First-principles data

When cubic Sc5AgS8 (F-43m) (+0.5% biaxial strain parallel to (111)) is calculated with revPBE0, the calculated band gap is 3.19 eV.
When trigonal ZrTaC2 (P-3m1) is calculated with DFT-r2SCAN, the density of electronic states g(E) within roughly 0.4 eV on either side of the Fermi level is 0.237 states/eV per atom, the isotropic shear modulus μ (Hill approximation) is 206.3 GPa, the Hill-averaged Young's modulus is 497.2 GPa, the c11 is 544.3 GPa, the c12 is 140.6 GPa and the c13 is 156.0 GPa.
We ran SevenNet-l3i5 (machine-learned potential) on cubic Y3InN (Pm-3m) and found that its isotropic shear modulus μ (Hill approximation) is 41.57 GPa, its Hill-averaged Young's modulus is 106.4 GPa, its c11 is 141.3 GPa, its c12 is 49.89 GPa, its c44 is 39.02 GPa and its Poisson's ratio (Hill) is 0.279.
We ran PET-OMAD-S (machine-learned potential) on rhombohedral NbPt (R-3m) and found that its isotropic shear modulus μ (Hill approximation) is 66.65 GPa, its Hill-averaged Young's modulus is 180.8 GPa, its total energy with respect to the Pmma structure is 307.6 meV per atom, its Poisson's ratio (Hill) is 0.356, its aggregate compressional wave velocity VP is 4.478 km s⁻¹ and its polycrystalline shear wave velocity is 2.117 km s⁻¹.
We ran r2SCAN+D3(BJ) on BiSc5Se6Te3 (P3m1) and found that its ΔHf is -1.50 eV/atom.
We ran r2SCAN+D3(BJ) on trigonal ScHBrI (P3m1) and found that its reciprocal of the direction-averaged inverse hole effective mass is 1.250 m₀.
When GdRhP (I41md) is calculated with HSE12s, the calculated band gap is 0.00 eV.
When tetragonal Ti2GeSiO8 (I-4) is calculated with WC (remark: doubtful: it includes the strain energy of another functional's geometry), the ΔHf is -2.55 eV/atom.
We ran HSE12s on orthorhombic Zr2Cu3AgSn4 (C222) and found that its calculated band gap is 0.00 eV.
We ran DFT-r2SCAN on trigonal CsInMo2O8 (P-3m1) (uniaxial strain ∥ [11-20]: +2.4%) (remark: doubtful) and found that its reciprocal of the direction-averaged inverse hole effective mass is 3.709 m₀.
We ran DFT-PBEsol on rhombohedral Mg2HfGeO6 (R3) (R3 site ordering, fraction of unlike pairs = 54%) and found that its total energy minus that of the R3 configuration in which 46% of pairs are unlike is 20.08 meV per atom.
When hexagonal W2TiTe6 (P-6m2) is calculated with rVV10, the ΔHf is -0.14 eV/atom.
When trigonal BaYCu2Si2 (P-3m1) is calculated with DFT-r2SCAN, the density ρ is 5.250 g/cc, the average nearest-neighbor distance ⟨dNN⟩ is 2.709 Å, the cell length a is 4.267 Å, the unit-cell parameter c is 8.214 Å and the mean distance between the silicon site and the 3 closest atoms is 2.465 Å.
When tetragonal Li3BiS4 (I4/mmm) is calculated with DFT-PBEsol, the ΔHf is -0.69 eV/atom.
When triclinic Sn2GeSi5 (P1) is calculated with WC (remark: doubtful: it includes the strain energy of another functional's geometry), the configurational energy (Amm2 ordering taken as zero) is 5.453 meV per atom.
Experimentally, FeGa2S4 (P-3m1) has a volume of 19.91 Å³/atom (diffraction). We ran r2SCAN+rVV10 on FeGa2S4 (P-3m1) (no spin) and found that its average volume per atom is 18.6 Å³ per atom.